Computed values

According to r2SCAN, a neutral arsenic-site vacancy in YbZn2As2 (P-3m1, No. 164) (30-atom cell) has a mean outward shift of the defect site's first shell of neighbours of -0.529 Å and a largest shift of a host atom of 2.203 Å.

According to HSE06, a substitutional aluminum impurity at the silicon site in Pt3Si (Pnma, No. 62) (1 in 8) has a substitution energy of -0.5 eV.

At the r2SCAN level, Ge substituting for Al in TaPt6Al (P4/mmm) (1 in 4) shows a density of states within about 0.4 eV of the Fermi level of 0.344 states/eV per atom.

According to SCAN+rVV10, CaAu2SiS4 (I222) has a hole mass (harmonic mean over directions) of 0.522 m_e and a median energy of the optical transitions of 5.841 eV.

At the r2SCAN level, a neutral Au-on-Zn antisite (site 2 of 3) in Ni4AuZn3 (Pmma) (32-atom cell) shows a density of states within about 0.4 eV of the Fermi level of 0.605 states/eV per atom.

According to PBEsol, Hf2CoAu (P21/m, No. 11) has a volume of 17 Å³ per atom.

According to r2SCAN, a neutral S interstitial in Y8GeSe3S3 (R-3m) (30-atom cell) has a density of states within about 0.4 eV of the Fermi level of 0.379 states/eV per atom.

According to r2SCAN, TaW3Mo4 (P2/m, No. 10) has a theoretical band gap of 0.0 eV.

At the PBEsol level, the (100) surface of Fe3Al (I4/mmm) (10.0 Å film) shows a net magnetic moment of 1.6 μB per atom.

At the PBEsol level, K2RuF6 (P-3m1) shows a density of states within about 0.4 eV of the Fermi level of 0.455 states/eV per atom, a spin polarisation near the Fermi level of -99.60 % and a largest spin moment on one atom of 1.251 μB.

According to SevenNet-l3i5 (machine-learned potential), PbZrO3 (R-3) has a volume of 17 Å³ per atom. When PbZrO3 (Pbam) is measured, the volume is 14.27 Å³/atom (100 K, diffraction).

At the PBEsol level, a substitutional lead impurity at the phosphorus site (site 4 of 5) in Nb8AsP7 (Amm2, No. 38) (1 in 14) shows a substitution energy of 4.5 eV.

At the PBEsol level, a neutral cobalt-site vacancy (site 2 of 7) in Co7Ni2AgCu2 (Cm, No. 8) (36-atom cell) shows a density of states within about 0.4 eV of the Fermi level of 1.192 states/eV per atom, a spin polarisation near the Fermi level of -70.21 %, a net spin moment of the cell of 36.83 μB and a largest spin moment on one atom of 1.737 μB.

According to r2SCAN+D3(BJ)-ATM, a substitutional tantalum impurity at the hafnium site in CsRbAg2HfSe4 (P2, No. 3) (1 in 4) has a theoretical widest gap near the Fermi level of 1.827 eV and a theoretical gap between filled and empty levels of 0.203 eV.

According to TASK, PbPo (Fm-3m) has a theoretical smallest direct gap of 1.219 eV.

At the MS1 level, a neutral platinum-site vacancy in Ta6PtSn (Pm-3, No. 200) (32-atom cell, from the pure elements) shows a formation energy of 5.6 eV.

According to mBJ, Zn2SnGeN4 (Pmn21, No. 31) has a median energy of the optical transitions of 8.098 eV.

According to sX-LDA, BeSe (P-3m1, No. 164) has a mean electron effective mass of 0.46 electron masses.

According to r2SCAN, Pt3Al2 (P63/mmc, No. 194) has a volume of 16 Å³ per atom.

According to r2SCAN+D3(BJ)-ATM+SOC, TaMoSe4 (Pm, No. 6) (remark: doubtful: it includes the strain energy of another functional's geometry) has a formation energy of -0.8 eV per atom.

At the HSE06 level, the (1 0 0) surface of LaPtBN (P4/nmm, No. 129) (7.6 Å film) shows a theoretical band gap of 0.0 eV. Experimentally, bulk LaPtBN (P4/nmm) has a band gap of 0 eV (a metal, no gap).

At the PBE0 level, a substitutional niobium impurity at the hafnium site in Ba3Hf2ZrO9 (P-3m1, No. 164) (1 in 6) shows a net spin moment of the cell of 1 μB.

At the HISS level, the (100) surface of CaNi2P4 (Fddd) (5.1 Å film) shows a theoretical band gap of 0.0 eV.

At the PBEsol level, FePt4Pd4 (I4/mmm) shows a net magnetic moment of 0.6 μB per atom.

At the rev-vdW-DF2 level, the (1 0 0) surface of HfCu2Si2 (I4/mmm, No. 139) (7.4 Å film) shows a density of states within about 0.2 eV of the Fermi level of 0.532 states/eV per atom.

According to HSE03, the (1 0 0) surface of TiV5 (Cmmm, No. 65) (8.6 Å film) has a theoretical band gap of 0.0 eV.

According to PBEsol, a substitutional cadmium impurity at the gold site (site 3 of 4) in Pd3Au8 (C2/m, No. 12) (1 in 24) has a substitution energy of -0.7 eV.

According to BEEF-vdW, Ca2Nb4IrPt3 (Amm2, No. 38) (remark: doubtful: it relaxed to a cell whose proportions differ from the given one's by over 8%) has a volume of 21 Å³ per atom.

According to PET-OMAD-S (machine-learned potential), SrGaSb (Pnma, No. 62) has a formation energy of -0.7 eV per atom.

At the PBEsol level, a substitutional zirconium impurity at the hafnium site in Hf2V2C3 (C2/m, No. 12) (1 in 10) shows a substitution energy of 0.1 eV.

According to HISS, the (110) surface of Pt3Ni7 (Pmm2) (4.2 Å film) (remark: doubtful: the cells may be in different spin or electronic states, so their differences needn't come from the stated change) has a work function of 4.8 eV.

According to SevenNet-0 (machine-learned potential), Ni7Zn3 (C2/m) has a shear modulus (Hill average) of 61.02 GPa, a Young's modulus (Hill average) of 165.4 GPa, a Poisson's ratio (Hill average) of 0.356, a longitudinal speed of sound in a polycrystal of 5.573 km/s, a transverse speed of sound in a polycrystal of 2.638 km/s and an elastic Debye temperature of 391.6 K.